Calculated properties

- CaSO$_{4}$ (P$\bar{6}$): DFT-r2SCAN electronic part of the relative permittivity at the r²SCAN level 3.13; vs experiment: CaSO4 (anhydrite, Cmcm): electronic permittivity = 2.5 (polycrystal, optical frequencies)
- layered hexagonal AlN (P63/mmc): DFT-r2SCAN electronic part of the relative permittivity at the r²SCAN level 4.30; vs experiment: AlN (P63mc): electronic permittivity = 4.6
- beta-BeO: DFT-r2SCAN electronic part of the relative permittivity at the r²SCAN level 2.88; vs experiment: BeO (P63mc): electronic permittivity = 2.95 (square of refractive index)
- BaO (I$\bar{4}$3d): DFT-r2SCAN electronic part of the relative permittivity at the r²SCAN level 3.71; vs experiment: BaO (Fm-3m): electronic permittivity = 3.9 (square of refractive index)
- TeO$_{3}$ (P4$_{1}$2$_{1}$2): DFT-r2SCAN electronic part of the relative permittivity at the r²SCAN level 4.09
- AcS$_{2}$ (C2/m): DFT-r2SCAN electronic part of the relative permittivity at the r²SCAN level 5.68
- α-LiMgP: DFT-r2SCAN electronic part of the relative permittivity at the r²SCAN level 6.18
- Ge$_{3}$N$_{4}$ (P$\bar{4}$3m): DFT-r2SCAN electronic part of the relative permittivity at the r²SCAN level 5.27
- Gd2S3-type Y2O3 (Pnma): DFT-r2SCAN electronic part of the relative permittivity at the r²SCAN level 4.39; vs experiment: Y2O3 (Ia-3): electronic permittivity = 3.7 (from n squared)
- LaF$_{3}$ (Pm$\bar{3}$n): DFT-r2SCAN electronic part of the relative permittivity at the r²SCAN level 3.03
- Cs$_{2}$ZnGe$_{4}$S$_{10}$ (I$\bar{4}$): DFT-r2SCAN electronic part of the relative permittivity at the r²SCAN level 3.83
- K$_{2}$O (P4$_{2}$/mnm): DFT-r2SCAN electronic part of the relative permittivity at the r²SCAN level 3.12
- K$_{2}$Ca$_{2}$NClF$_{2}$ (R$\bar{3}$m): DFT-r2SCAN electronic part of the relative permittivity at the r²SCAN level 3.01
- Mg$_{2}$NbN$_{3}$ (Ccc2): DFT-r2SCAN electronic part of the relative permittivity at the r²SCAN level 5.26
- NaLiGa$_{2}$Te$_{4}$ (I$\bar{4}$): DFT-r2SCAN electronic part of the relative permittivity at the r²SCAN level 6.23
- LiPaUO6 (C2/c): DFT-r2SCAN electronic part of the relative permittivity at the r²SCAN level 5.72
- InPaO$_{4}$ (Pbcn): DFT-r2SCAN electronic part of the relative permittivity at the r²SCAN level 4.57
- AlPO$_{4}$ (P3$_{2}$): DFT-r2SCAN electronic part of the relative permittivity at the r²SCAN level 2.29; vs experiment: AlPO4 (P3221): electronic permittivity = 2.32 (in the basal plane, optical value quoted from Weber's handbook)
- SrZrO3 (C2221): DFT-r2SCAN electronic part of the relative permittivity at the r²SCAN level 3.90
- orthorhombic GeS$_{2}$: DFT-r2SCAN electronic part of the relative permittivity at the r²SCAN level 4.84
- LiLuO2 (R-3m): DFT-r2SCAN electronic part of the relative permittivity at the r²SCAN level 3.69